In experiments on SiO2 (coesite, C2/c), a = 7.143, c = 12.36 Å (296 K, monoclinic setting with gamma = 120 deg, X-ray diffraction, on the paper's own axes). In experiments on unstrained SiO2 (α tridymite, C2/c), the density is 2270 kg/m³. DFT (r2SCAN) predicts that coesite (SiO2) (ε_biax = +2.25% in the (001) plane) has a unit-cell parameter a of 7.312 angstrom, a lattice parameter b of 12.68 angstrom, a cell parameter along the c axis of 7.120 angstrom, a calculated density of 2.807 g/cc, a mean nearest-neighbor separation of 1.619 angstrom and a shortest Si nearest-neighbour distance of 1.614 angstrom.
PET-OMat-S (machine-learned potential) predicts that VWO5 (Pmm2) has a volume per atom of 13 Å³ per atom.
PET-MAD-S 1.6 (machine-learned potential) predicts that TiNb (Pmm2) has a formation energy per atom of 0.1 eV atom⁻¹.
DFT-PBEsol predicts that TiWN2 (R-3m) (P = 1.5 GPa) has a density of electronic states g(E) within roughly 0.2 eV on either side of the Fermi level of 0.515 states/eV per atom.
PBE+D3(BJ) predicts that CuSn5O6 (Cm) (P = 10 GPa) has a density of electronic states g(E) within roughly 0.4 eV on either side of the Fermi level of 0.268 states/eV per atom.
As measured, unstrained RuAl (Pm-3m) has a = 2.992 Å (quoted from Fleischer et al.). As measured, unstrained RuAl (B2, Pm-3m) has a density of 7.95 g/cm³. DFT-PBEsol gives CsCl-type RuAl (ε_biax = -1.5% in the (111) plane) a unit-cell parameter a of 2.957 angstrom, a calculated density of 8.230 g/cc, a mean nearest-neighbor separation of 2.546 angstrom, a shortest Al nearest-neighbour distance of 2.546 angstrom, a longest Al–neighbour distance in the first coordination sphere of 2.604 angstrom and an ε⊥ (normal to the (111) plane) of 1.046 %.
DFT-PBE predicts that a freestanding sheet of TiVSe2Te2 has a magnetization M of 0.2 μB per atom.
DFT (LDA) predicts that PdAgCuBi (P3m1) (remark: doubtful) has a ⟨vF⟩ of 7.357 10⁵ m/s.
DFT-PBEsol gives LuAl3N4 (P3m1) a static k value of 10.
DFT-PBEsol predicts that Ni3Ag3Sn2 (Pmm2) (ε_biax = -0.5% in the (010) plane) has a unit-cell parameter a of 4.411 angstrom, a lattice parameter b of 5.708 angstrom, a cell parameter along the c axis of 4.824 angstrom, a calculated density of 10.08 g/cc, a mean nearest-neighbor separation of 2.706 angstrom and a shortest Ni nearest-neighbour distance of 2.660 angstrom.
CHGNet 0.3.0 (machine-learned potential) predicts that ordered Hf0.5Ti0.5O2 (I-4m2) (ε_biax = +1.5% in the (110) plane) has an E(ε) − E(0) of 2.707 meV atom⁻¹ and a mean in-plane normal stress in the tension-positive convention of 2.187 GPa.
DFT-PBE predicts that InAl5 (P2/m) (remark: doubtful: the k-mesh, or the interpolation on it, may be too coarse) has a density of electronic states g(E) within roughly 0.2 eV on either side of the Fermi level of 0.367 states/eV per atom.
PET-OMat-S (machine-learned potential) predicts that Mg2Hg4S3Te3 (P3m1) has a Hill-averaged shear modulus GH of 13.83 GPa, a Young's modulus (Voigt–Reuss–Hill average) of 37.13 GPa, a c11 of 60.00 GPa, a c12 of 32.98 GPa, a c13 of 24.93 GPa and a c33 of 66.99 GPa.
DFT (r2SCAN) gives BaLa2TiO6 (R32) a volume per atom of 18 Å³ per atom.
PET-OMat-S (machine-learned potential) gives Ti3NbN4 (R-3m) (ε_biax = +1.5% in the (0001) plane) an E(ε) − E(0) of 5.491 meV atom⁻¹ and a mean in-plane normal stress in the tension-positive convention of 5.720 GPa.
Experiment gives CrFeAs (P-62m) a band gap of 0 eV (metallic, no gap). DFT (LDA) gives CrFeAs (P-62m) (remark: not the ground state) a computed bandgap energy of 0.0 eV.
r2SCAN+D3(BJ) gives TaSnPt2Se8 (P2/m) a formation energy per atom of -0.5 eV atom⁻¹.
Experiment gives Ni (bcc, Im-3m) a = 2.82 Å (film, for GaAs(001), epitaxial on GaAs(001), grown at 170 K). Experiment gives Ni (fcc, Fm-3m) a density of 8.9 g/cm³ (298 K). DFT-PBE predicts that bcc Ni has a unit-cell parameter a of 2.801 angstrom, a calculated density of 8.868 g/cc and a mean nearest-neighbor separation of 2.426 angstrom.
As measured, Al0.4Ga0.6N (alloy, wurtzite, P63mc) has a band gap of 4.22 eV (film, 295 K, optical transmission). BLYP+D3(BJ) predicts that Ga3Al2N5 (R3m) (+1.5% biaxial strain in the (0001) plane, other dimensions held) has a computed bandgap energy of 2.4 eV.
DFT-PBEsol gives ScCu3In2O6 (C2/m) (ε_biax = -1.2% in the (001) plane) a computed bandgap energy of 1.0 eV.
Experimentally, ZrCl4 (P2/c) has a formation enthalpy of -980.5 kJ/mol (single crystal, 298 K). DFT-PBEsol predicts that ZrCl4 (P2/c) (remark: doubtful: it includes the strain energy of another functional's geometry) has a formation energy per atom of -1.9 eV atom⁻¹.
DFT (r2SCAN) gives ordered W0.75Mo0.25TiSi2 (Pm) a formation energy per atom of -0.4 eV atom⁻¹.
DFT-PBEsol predicts that ordered In0.25Ga0.25Al0.5Sb (P3m1) (ε_biax = -2% in the (0001) plane) has a lowest ω_opt(Γ) (< 0 if imaginary) of 20.98 cm⁻¹.
DFT-PBEsol predicts that TiTa2MoAl8 (Imm2) has a calculated density of 6.437 g/cc, a mean nearest-neighbor separation of 2.680 angstrom, a unit-cell parameter a of 3.871 angstrom, a lattice parameter b of 3.949 angstrom, a cell parameter along the c axis of 24.35 angstrom and an average of the 12 shortest interatomic distances from the Mo site of 2.810 angstrom.